rutile NiF2 (space group P42/mnm) | r2SCAN | largest spin moment on one atom: 1.761 μB [lab value: ordered moment 1.96 μB (rutile with small orthorhombic distortion below TN, single crystal, for Ni, 10 K, high-energy nonresonant magnetic x-ray diffraction)]
EuPbSeTe (space group R3m), +1.5% biaxial strain in the (0001) plane | PBEsol | largest spin moment on one atom: 6.614 μB | energy relative to the unstrained cell: 2.221 meV/atom | mean in-plane stress, positive in tension: 0.831 GPa